DFT results

Crystal, Symmetry, System, experiment, Theory, Remark, Result
Y6C2O2N, C2/m, -, -, r²SCAN, -, "phonon-limited resistivity at 300 K along the best direction in r2SCAN, with any correction for spin-orbit coupling 30.64 μΩ cm"
SrCaV2O6, Pmn21, -, -, r²SCAN, -, energy of formation -3.02 eV per atom
Cu2Be13Te14, Pm, -, -, r2SCAN+rVV10, -, shear modulus 40 GPa; Young's modulus 99 GPa
Ti6Sn7O26, P21/c, -, -, r²SCAN, -, shear modulus 94 GPa; Young's modulus 245 GPa
LaGdFe2O6, Pm, -, -, r²SCAN, -, density 6.74 g/cm³; cohesive energy 6.07 eV/atom
murdochite-type PbCu6O8, -, "temperature: 300, grain: 50", -, Boltzmann equation in r2SCAN+U, without scattering by spins, mean lattice thermal conductivity at 300 K by the Boltzmann equation in r2SCAN+U 15.59 W/(m K); lattice thermal conductivity in its worst direction at 300 K by the Boltzmann equation in r2SCAN+U 15.59 W/(m K); ratio of the best direction's lattice thermal conductivity to the worst's at 300 K by the Boltzmann equation in r2SCAN+U 1.00; mean lattice thermal conductivity in r2SCAN+U at 300 K in grains of 50 nm 5.9 W/(m K)
Ag6Cd3Sb4Se9S3, R3, -, -, Boltzmann equation in r2SCAN, -, "mean width of the phonons, as a share of their frequency, at 300 K by the Boltzmann equation in r2SCAN 41.39 %"
Zn3Sb2Se6, I-43m, "temperature: 900, bands: hse06, carriers: electrons, doping: 19", -, "AMSET without the carriers' screening of phonons (r2SCAN's bands fitted to HSE06's, with spin-orbit coupling)", -, mobility of electrons at 900 K by AMSET 5 cm²/(V s); mobility of electrons at 900 K by AMSET along the second-best axis 5 cm²/(V s); share of polar phonons in the pure crystal's scattering of electrons at 900 K 97 %; rate at which polar phonons scatter electrons in the pure crystal at 900 K 282.2 per ps; mobility with 10¹⁹ electrons per cm³ at 900 K by AMSET 4 cm²/(V s); conductivity with 10¹⁹ electrons per cm³ at 900 K by AMSET 6 S/cm
SrSc2Se4, Pnma, temperature: 300, -, Boltzmann equation in r2SCAN+rVV10, -, "mean lattice thermal conductivity at 300 K by the Boltzmann equation in r2SCAN 3.23 W/(m K); lattice thermal conductivity in its worst direction at 300 K by the Boltzmann equation in r2SCAN 2.23 W/(m K); ratio of the best direction's lattice thermal conductivity to the worst's at 300 K by the Boltzmann equation in r2SCAN 2.27; mean width of the phonons, as a share of their frequency, in r2SCAN with dispersion forces at 300 K 1.2 %; share of the lattice thermal conductivity that is tunnelling between modes in r2SCAN with dispersion forces at 300 K 9.00 %"
VIrGe, F-43m, -, -, HSE06, -, "complexity factor of the electrons in HSE06 4.3; electron mass in HSE06, in the lightest direction 0.60 mₑ; electron mass in HSE06, in the heaviest direction 0.60 mₑ; least vertical distance from the electrons' band to the next, near its edge, in HSE06 0.75 eV; assured complexity factor of the electrons in HSE06 3; assured density-of-states mass of the electrons in HSE06 1.04 mₑ"
HfSnO3, R3m, -, -, r2SCAN+rVV10, -, shear modulus 58 GPa; Young's modulus 151 GPa
TaBeB (10-12), P63/mmc, -, -, r²SCAN, -, work function 4.70 eV
MgCo2(AsO4)2, C2/m, -, -, r2SCAN+U, -, energy of formation -1.70 eV per atom
TiFeCo4Ge2, I41/amd, -, -, r²SCAN, -, largest atomic moment 3.11 μB; magnetisation 0.98 T; size of the spin polarisation at Fermi level 100 %; lead of parallel spins over the best other order 109 meV per magnetic atom
CsCl-type RuSi, Pm-3m, -, -, PBEsol, -, phonon-limited resistivity at 300 K along the best direction 4.17 μΩ cm; ratio of the highest to the lowest resistivity by direction 1.00; phonon-limited resistivity at 77 K by Ziman's formula 0.56 μΩ cm; rise of the phonon-limited resistivity with temperature at 300 K 0.385 % per K; Drude lifetime of the electrons at 300 K 35.9 fs; plasma energy in PBEsol 5.72 eV
BaGe2TeSe4, I4122, -, -, r2SCAN+rVV10, -, calculated band gap 1.08 eV
HgW2Se4, P-3m1, -, -, "MPB, on r2SCAN+rVV10 with the gap of HSE06", -, least pitch of two waveguides at 1550 nm 772 nm
TeSeO4, Pbam, -, TeSeO4 (P1): volume 15.14 Å³/atom (diffraction), r2SCAN+rVV10, -, volume 14.8 Å³ per atom
K12WO6, P-3, -, -, r²SCAN, -, density 1.85 g/cm³; energy above competing phases 70 meV/atom; cohesive energy 3.09 eV/atom; states at Fermi level 0.25 per eV per atom
Cu2In3Ga, P-4m2, -, -, PBEsol, -, energy of formation -0.02 eV per atom
Sr4HgSi, P21/m, -, -, r²SCAN, -, energy of formation -0.41 eV per atom
CdBeAuInTe4, I-4, -, -, "a learned potential, harmonic, on a structure that the potential relaxed and DFT didn't", -, lowest optical phonon at Γ (negative if imaginary) by a learned potential 34 cm⁻¹; highest phonon at Γ without the LO shift by a learned potential 458 cm⁻¹; lowest phonon among the waves that double the cell (negative if imaginary) by a learned potential 25 cm⁻¹; top of the phonon spectrum by a learned potential 469 cm⁻¹; mean phonon frequency by a learned potential 147 cm⁻¹; ratio of the lowest phonon gap's upper edge to its lower (1 if there is no gap) by a learned potential 1.08
Mg3Zr4NbN8, R-3m, -, -, r²SCAN, -, bulk modulus 219 GPa
NaLaSn6, Fm-3m, -, -, r²SCAN, -, density 6.69 g/cm³; cohesive energy 3.34 eV/atom; states at Fermi level 0.358 per eV per atom
CaSc3O2N2, Cmmm, -, -, "r2SCAN, for the best-conducting or the mean polarisation", -, energy of the lowest plasmon for the best-conducting or the mean polarisation 1.92 eV
Hf4GaSnC2, P-6m2, -, -, PBEsol, -, volume 16.4 Å³ per atom
K2Hf3O6(O2), C2/m, -, -, G₀W₀@r2SCAN, -, "calculated excess of the least direct gap over the band gap by G0W0, before the exciton 0.00 eV"
Mg2Ni3O6, C2, -, -, r2SCAN+U, -, energy of formation -1.73 eV per atom
Mg2Cd2SeS3, R3m, temperature: 300, -, "Boltzmann equation in PET-MAD, on a structure that the potential relaxed and DFT didn't", -, share of the lattice thermal conductivity that is tunnelling between modes at 300 K by the Boltzmann equation in a learned potential 1.93 %; share of the heat-carrying phonons' scattering that is by four-phonon collisions at 300 K by the Boltzmann equation in a learned potential 17.4 %; free path beyond which half of the heat is carried at 300 K by the Boltzmann equation in a learned potential 36.1 nm; lattice thermal conductivity along a at 300 K by the Boltzmann equation in a learned potential 8.63 W/(m K); lattice thermal conductivity along b at 300 K by the Boltzmann equation in a learned potential 8.63 W/(m K); lattice thermal conductivity along c at 300 K by the Boltzmann equation in a learned potential 3.59 W/(m K)
CaCuO2, Cmcm, -, -, r2SCAN+U+rVV10, -, net moment 0.00 μB per atom
Na3Li3Lu4O9, Cm, (010) surface, -, r²SCAN, -, surface energy 1.58 J/m²
Hf2TiPt3Zn3, Cmcm, -, -, r²SCAN, -, energy of formation -0.87 eV per atom